First-principles data

compound  symmetry  system  method  remark  result  experimental value
Ge4S2TeSe  #6  3/3 SL  rVV10  -  density 4.652 g/cm³; mean distance to the nearest neighbour 2.532 Å; lattice constant a 4.579 Å; lattice constant b 3.918 Å; lattice constant c 33.51 Å; β of the conventional cell 90.11 °  -
Pt3Se4Te2  -  sheet, 2L, θ = 180°, Se atop Te  PBE+D3(BJ)  doubtful  work function 5.2 eV  -
CoBr2  -  sheet, double layer, interlayer rotation 180°, Br over a subsurface Br site  LDA+U  -  net magnetic moment 1.0 μB per atom  -
CdF2  -  sheet, two layers, turned 180°, F over Cd  PBE+D3(BJ)  -  binding energy of the two layers 0.300 J/m²  -
Cd2ZnS2Te  #44  -  PBE  -  volume 27 Å³ per atom  -
InGaSSe  -  sheet  HSE06@PBE  -  calculated band gap 2.1 eV  -
CdZn3Se2Te2  #156  -  optB86b-vdW  -  calculated band gap 0.0 eV  -
Bi2S3  -  sheet  LDA  -  ionization potential 6.6 eV  -
Cd2AsBr  -  sheet, parallel bilayer, Cd-on-Br stacking  r²SCAN  doubtful  work function 4.6 eV  -
HgAlGaS4  #82  1/1 SL  PBEsol  -  volume 22 Å³ per atom  -
BiSbSTe2  -  sheet, parallel bilayer, Te-on-Sb stacking  PBE+D3(BJ)  doubtful  ionization potential 4.9 eV  -
C  -  sheet  LDA  doubtful  work function 4.6 eV  -
HfSTe  -  sheet, parallel bilayer, S-on-Hf stacking  r²SCAN  -  ionization potential 5.5 eV  -
chalcopyrite ZnGeP2  #122  -  PBE  -  volume 21 Å³ per atom  volume = 20.05 Å³/atom (diffraction)
InGa2PSb2  P3m1  -  PBEsol  -  formation energy -0.1 eV per atom  -
In2GaAlSb2As2  #115  4/4 SL  MS2  doubtful: it includes the strain energy of another functional's geometry  formation energy -0.2 eV per atom  -
SnBiSbTe4  -  sheet, 2L, θ = 180°, Te atop Bi  LDA  -  binding energy of the two layers 0.319 J/m²  -
InGaPAs  #115  2/2 SL  PET-OMAD-S (machine-learned potential)  -  shear modulus (Hill average) 32.63 GPa; Young's modulus (Hill average) 83.68 GPa; elastic constant C11 116.0 GPa; elastic constant C12 27.26 GPa; elastic constant C13 49.01 GPa; elastic constant C33 94.42 GPa  -
Y2TlInO2Se2  Pmm2  2 + 2 superlattice  PBE  -  volume 29 Å³ per atom  -
Ag4TiS4  #121  -  PBEsol  -  calculated band gap 1.2 eV  -
NaAgAu2O2  #67  2/2 SL  PBEsol  -  density 8.644 g/cm³; mean distance to the nearest neighbour 2.042 Å; lattice constant a 6.639 Å; lattice constant b 7.529 Å; lattice constant c 17.12 Å; mean distance from Ag to its 2 nearest neighbours 2.107 Å  -
VTe2  -  sheet, bilayer, one layer rotated by 180°, Te directly above Te  LDA  -  density of states within about 0.2 eV of the Fermi level 0.890 states/eV per atom; spin polarisation near the Fermi level -4.35 %; largest spin moment on one atom 0.130 μB  -
TaSF2  #123  -  PBEsol  -  calculated band gap 0.0 eV  -
PdPtGeSi  #7  2/2 SL  PBE  -  formation energy -0.5 eV per atom  -
Li2VS2  #42  -  PBEsol  -  volume 17 Å³ per atom  -
SnGeSe2  Cmc21  -  PBEsol  -  volume 25 Å³ per atom  -
CdHgZn2Te4  #156  1/1 SL  LDA  -  formation energy -0.3 eV per atom  -
Tl2O  -  sheet, parallel bilayer, Tl-on-O stacking  SCAN  -  calculated band gap 1.0 eV  -
ordered InSe0.5S0.5  -  sheet, parallel bilayer, Se-on-S stacking  r²SCAN+rVV10  doubtful  electron affinity 4.7 eV  -
GeSe2  #164  -  r²SCAN+rVV10  doubtful: it includes the strain energy of another functional's geometry  formation energy -0.2 eV per atom  GeSe2 (phase not stated): formation enthalpy = -90 kJ/mol (298 K)
CaMgAsI  Pmm2  -  PET-OMat-S (machine-learned potential)  -  formation energy -0.9 eV per atom  -
ordered Hf0.5Zr0.5H2  #166  -  r²SCAN+SOC  doubtful: it includes the strain energy of another functional's geometry  formation energy -0.6 eV per atom  -